{"compound": "BeAcSi (1 1 2) surface", "space_group": "I41md, no. 109", "method": "r2SCAN", "E_surf [J/m2]": 0.98}
{"compound": "hcp Zn", "space_group": "P63/mmc", "system": "(0001) surface", "experimental value": "work function = 4.4 eV (single crystal, (0001) face, photoemission)", "method": "r2SCAN", "work function φ [eV]": 4.11}